DFT results

Ti2ZnGe [I4/mmm, no. 139] | DFT-HSE06 | elastic stiffness constant C13: 89.30 GPa | elastic stiffness constant C33: 211.3 GPa | elastic stiffness constant C44: 113.9 GPa | ν_VRH: 0.256 | isotropic aggregate V_P: 6.037 km/s | polycrystalline transverse sound velocity: 3.457 km/s
Na3SeO4F [P-43m, no. 215] | WC (remark: doubtful) | hole effective mass (harmonic mean over directions): 4.742 m0
CuPb2As3 [Cc], -1.5% biaxial strain in the (010) plane | DFT-HSE06 | average DOS within approximately ±0.4 eV of the Fermi level: 0.109 states/eV per atom | E_strain: 3.997 meV/atom | average in-plane stress (tensile positive): -1.520 GPa
SrAuH3 [R3m] | SG4 (remark: doubtful: the gap is so narrow that the bands may be inverted) | electron effective mass m*: 0.26 m0
V3B2 [P4/mbm, no. 127] | DFT-HSE06 | cell volume per atom: 9.6 Å^3/atom [experimental value: volume = 10.02 Å³/atom (diffraction)]
Ga3B2P3Sb2 [R3m, no. 160], +0.5% (0001) biaxial strain | DFT-r2SCAN (remark: without LO-TO splitting) | maximum zone-center phonon frequency (no LO-TO splitting): 676 cm-1
TaGe [P213, no. 198] | vdW-DF-cx | cell volume per atom: 16.7 Å^3/atom
In2BiSbO8 [Immm] | vdW-DF-C09 | lowest optical-branch frequency at the BZ center (negative for an imaginary mode): -78.74 cm-1